Simulation summary

formula, space group, system, method, remark, result, experiment
Bh-ordered CoPt, -, using the CoAg cell parameters, LAK, -, density of states N(E) averaged over approximately EF ± 0.2 eV 0.952 states/eV per atom; avg. Fermi velocity vF 4.102 10⁵ m/s; spin polarization near EF -65.63 %; maximum atom-resolved spin moment 2.186 μ_B, "unstrained CoPt (P4/mmm): ordered moment = 1.7 μB (powder, for Co, neutron diffraction)"
Pd, Fm-3m, +2% biaxial strain in the (001) plane, MS2, -, density of states N(E) averaged over approximately EF ± 0.2 eV 1.874 states/eV per atom; avg. Fermi velocity vF 3.202 10⁵ m/s, -
YSe, Fm-3m, on the lattice of YTe, r2SCAN, -, density of states N(E) averaged over approximately EF ± 0.2 eV 0.664 states/eV per atom; avg. Fermi velocity vF 6.686 10⁵ m/s, -
tetragonal Pd3Pt5, #139, -, vdW-DF-C09, -, density of states N(E) averaged over approximately EF ± 0.2 eV 1.886 states/eV per atom, -
hexagonal SrNi2Ag3, #191, "biaxially strained by +1% in the (0001) plane, cell otherwise fixed", LDA, doubtful, density of states N(E) averaged over approximately EF ± 0.2 eV 0.574 states/eV per atom, -
rhombohedral TiCrC2, #166, -1.5% biaxial strain parallel to (11-20), AM05, -, density of states N(E) averaged over approximately EF ± 0.2 eV 0.478 states/eV per atom; avg. Fermi velocity vF 2.959 10⁵ m/s, -
hexagonal TaVCo6, #187, -, WC, -, density of states N(E) averaged over approximately EF ± 0.2 eV 0.940 states/eV per atom, -
SrHg, Pm-3m, -, PBE+D3(BJ), -, density of states N(E) averaged over approximately EF ± 0.2 eV 0.624 states/eV per atom; avg. Fermi velocity vF 6.352 10⁵ m/s, -
orthorhombic TiPdSi2, #26, -, PBEsol, -, density of states N(E) averaged over approximately EF ± 0.2 eV 0.428 states/eV per atom, -
orthorhombic Cu2AuAg, #25, -, LDA (VWN), -, density of states N(E) averaged over approximately EF ± 0.2 eV 0.283 states/eV per atom, -
orthorhombic Nb3W4Mo, #35, -, PBE, -, density of states N(E) averaged over approximately EF ± 0.2 eV 0.627 states/eV per atom, -
tetragonal K2TaBiO6, #123, -, PBE, doubtful, density of states N(E) averaged over approximately EF ± 0.2 eV 0.178 states/eV per atom, -
monoclinic SiSn, #8, -, PBEsol, doubtful, density of states N(E) averaged over approximately EF ± 0.2 eV 0.077 states/eV per atom, -
trigonal Re2SSe3, #156, -, r2SCAN+rVV10, -, density of states N(E) averaged over approximately EF ± 0.2 eV 0.690 states/eV per atom, -
monoclinic HfZrSe2Te2, #6, uniaxial [001] strain of -1.6%, LDA, -, density of states N(E) averaged over approximately EF ± 0.2 eV 0.227 states/eV per atom; strain energy Es 2.138 meV atom⁻¹; stress along the uniaxial loading direction (positive for tension) -1.495 GPa, -
PbSnAs2, R3m, -, MS2, -, density of states N(E) averaged over approximately EF ± 0.2 eV 0.443 states/eV per atom, -
hcp Cu, -, -2.4% biaxial strain parallel to (11-20), PBEsol, -, density of states N(E) averaged over approximately EF ± 0.2 eV 0.314 states/eV per atom; avg. Fermi velocity vF 9.716 10⁵ m/s; mean in-plane stress (negative in compression) -5.960 GPa, -
NiCoAl2, P4/mmm, on the lattice of RuCoAl2, SCAN, -, density of states N(E) averaged over approximately EF ± 0.2 eV 0.374 states/eV per atom; avg. Fermi velocity vF 6.358 10⁵ m/s; spin polarization near EF 10.33 %; maximum atom-resolved spin moment 0.860 μ_B, -
hexagonal TaSiC2, #186, "+4.5% [1-100] uniaxial strain, lateral dimensions fixed", PBEsol, -, density of states N(E) averaged over approximately EF ± 0.2 eV 0.363 states/eV per atom, -
hexagonal Pd6AlBBi, #174, uniaxial [0001] strain of -2.4%, PBEsol, -, density of states N(E) averaged over approximately EF ± 0.2 eV 0.317 states/eV per atom; strain energy Es 3.408 meV atom⁻¹; stress along the uniaxial loading direction (positive for tension) -3.181 GPa, -
trigonal WTiS3Te, #156, -, r2SCAN+D3(BJ), -, density of states N(E) averaged over approximately EF ± 0.2 eV 0.425 states/eV per atom, -
rhombohedral HfNbO4, #166, -, PBE, -, density of states N(E) averaged over approximately EF ± 0.2 eV 1.006 states/eV per atom, -
FeBr2, -, "atomically thin sheet, in-plane εxx = εyy = +2%", LDA, -, "density of states N(E) averaged over approximately EF ± 0.2 eV 0.983 states/eV per atom; spin polarization near EF -100 %; maximum atom-resolved spin moment 3.493 μ_B; strain energy Es 5.386 meV atom⁻¹; average in-plane stress σ2D (+ tensile, − compressive) 1.079 N/m", -
orthorhombic Fe4CoPdNi2, #38, +3% biaxial strain parallel to (001), PBEsol, -, density of states N(E) averaged over approximately EF ± 0.2 eV 0.975 states/eV per atom; spin polarization near EF -68.26 %; maximum atom-resolved spin moment 2.718 μ_B; strain energy Es 20.39 meV atom⁻¹; mean in-plane stress (negative in compression) 8.883 GPa, -